Computed values

YAlO$_3$ (yttrium orthoaluminate) (Imma), -2.25% uniaxial strain along [100]; PET-OMAD-S (machine-learned potential); E$_{strained}$ − E$_{unstrained}$: 5.455 meV/atom; applied uniaxial stress (σ > 0 for tension): -7.817 GPa
geversite (platinum diantimonide); rev-vdW-DF2; DOS within ~0.4 eV of E$_F$: 0.206 states/eV per atom
hcp nickel (P6$_3$/mmc); MEAM (force field) (remark: without LO-TO splitting); ω$_{max}$(Γ): 309 cm-1
SiPCl (P1), +1.6% uniaxial strain along [001]; r2SCAN+D3(BJ); mean atomic volume: 26.5 A^3/atom
Eu$_2$NiMoO$_6$ (Fm-3m); PBE+U; formation energy per atom: -2.48 eV per atom
In2GaYN4 (Pm); GGA-PBEsol; effective mass of electrons: 0.12 m0
CoPdFe (P-3m1); MACE-MPA-0 (machine-learned potential); K$_0$: 164 GPa
Ca$_2$PbZrO$_6$ (Fm-3m); LAK; effective mass of electrons: 0.39 m0
cubic SbNa3 (Fm-3m); r²SCAN (remark: doubtful); effective mass of electrons: 0.11 m0
In$_4$AsN$_3$ (P-43m), +1.5% uniaxial strain along [001]; GGA-PBEsol; mean atomic volume: 18.3 A^3/atom
alpha-SnO (P4/nmm), +1.5% biaxial strain in the (001) plane, other dimensions held; PBEsol+D3(BJ); calculated energy gap: 0.20 eV; vs expt.: unstrained SnO (P4/nmm): band gap 0.7 eV (indirect, approximate)
Pt$_3$PdGe$_2$Si$_2$ (Pm); GGA-PBEsol; mass density: 12.01 g/cc; mean nearest-neighbour distance: 2.462 Å; lattice constant a: 5.684 Å; lattice parameter b: 3.613 Å; c: 6.014 Å; angle between the a and c axes of the conventional cell: 90.10 degrees
HfNbTi$_2$Si$_4$ (Pmmm), at 10 GPa; r²SCAN; DOS within ~0.2 eV of E$_F$: 0.468 states/eV per atom
Pb$_2$ZnSeTe$_2$ (P3m1); HSE; calculated energy gap: 0.95 eV
AgZn (P4/mmm), +3% shear strain between [110] and [001]; LDA+SOC; DOS within ~0.2 eV of E$_F$: 0.242 states/eV per atom; average Fermi velocity: 14.31 10⁵ m/s
Si$_9$Ge$_3$N$_{16}$ (P1), -1% biaxial strain in the (100) plane; r²SCAN; ε$_s$: 8.0
TiSi$_2$O$_6$ (C2); GGA-PBEsol (remark: doubtful); effective mass of electrons: 5.79 m0
YLu$_2$ScO$_6$ (R3), +1% biaxial strain in the (11-20) plane, other dimensions held; optB88-vdW; calculated minimum direct band gap: 4.190 eV
CaLu$_2$FeO$_6$ (R-3); MACE-MPA-0 (machine-learned potential); elastic modulus C$_{44}$: 30.03 GPa
AgCrF$_4$ (P2/c); PBE+U; lattice constant a: 5.257 Å; lattice parameter b: 6.392 Å; c: 5.321 Å; angle between the a and c axes of the conventional cell: 91.60 degrees
FeCo$_3$ (Cmmm), +2.25% uniaxial strain along [001]; GGA-PBEsol; longest Fe–X distance (X = first-shell neighbor): 2.537 Å; average strain perpendicular to the loading direction: -0.682 %
fcc iridium; GFN1-xTB (tight binding); polycrystalline longitudinal sound velocity: 4.129 km s⁻¹; polycrystalline transverse sound velocity: 2.277 km s⁻¹; θ$_D$ from the mean sound velocity: 304.7 K; vs expt.: longitudinal speed of sound 5380 m/s (fcc, 293 K), transverse speed of sound 3050 m/s (fcc), Debye temperature 420 K (calorimetric, fit of specific heat)
Al$_3$As$_2$Sb (Pm); GGA-PBE; K$_0$: 60 GPa
TiO$_2$ (titanium dioxide) (Fd-3m); PBEsol+U; mean atomic volume: 24.2 A^3/atom; vs expt.: TiO2 (P42/mnm): volume 10.41 Å³/atom (diffraction)
Rb$_2$PdAgF$_6$ (I4/mmm), -3% uniaxial strain along [001]; r²SCAN; mean atomic volume: 16.2 A^3/atom
LaScS$_3$ (Pnma), -2.25% biaxial strain in the (010) plane, other dimensions held; GGA-PBEsol; calculated minimum direct band gap: 1.615 eV
TiPt$_3$Si$_3$Ge (Pm); MACE-MPA-0 (machine-learned potential) (remark: without LO-TO splitting); ω$_{max}$(Γ): 344 cm-1
V$_2$CO$_2$, 2D form; RPBE; magnetic moment: 0.31 μ_B/atom
Mg$_4$HfSiO$_8$ (C2/m), at 12 GPa; r²SCAN; longest Si–X distance (X = first-shell neighbor): 1.851 Å; relative change in volume ΔV/V$_0$: -6.248 %
LaCl$_3$ (lanthanum chloride) (P6$_3$/m), on the lattice of LaBr3; PET-MAD-S 1.6 (machine-learned potential); wavenumber of the lowest-lying optical phonon at the Brillouin zone centre (negative if imaginary): 58.26 cm-1
GaAl$_2$P$_3$ (C222); GGA-PBEsol; lattice constant a: 5.461 Å; lattice parameter b: 16.38 Å; c: 5.460 Å; mass density: 2.946 g/cc; mean nearest-neighbour distance: 2.363 Å
Ru$_2$CoNiSi$_8$ (R3m); GGA-PBE; DOS within ~0.4 eV of E$_F$: 0.363 states/eV per atom